Computed values

r²SCAN run on Mo2Ta2GeSi7 in Imm2 finished: average volume per atom = 14.2 Å3/atom
PET-OMat-S (machine-learned potential) run on Hf2TiO6 in C222 finished: average volume per atom = 23.3 Å3/atom
PET-MAD-S 1.6 (machine-learned potential) run on Ga2AlYN4 in R3m finished: average volume per atom = 10.4 Å3/atom
r2SCAN+SOC run on half-Heusler PtYSb, -2% biaxial strain in the (001) plane finished: strain energy = 11.88 meV atom⁻¹, ⟨σ∥⟩ (tension positive) = -4.112 GPa
r2SCAN+rVV10 run on rutile HfO2 in P42/mnm finished: average volume per atom = 12.3 Å3/atom [expt.: HfO2 (P21/c): volume 11.53 Å³/atom (diffraction)]
r²SCAN run on GaSb, two-dimensional crystal (remark: without LO-TO splitting) finished: highest-frequency Γ mode without LO–TO splitting = 192 cm^-1
PBE+U run on EuNi3C in Imma finished: maximum site-projected spin moment = 6.710 Bohr magnetons
DFT-LDA run on YSc2In2N5 in Imm2, -1% uniaxial strain along [100] finished: computed Eg^dir = 0.815 eV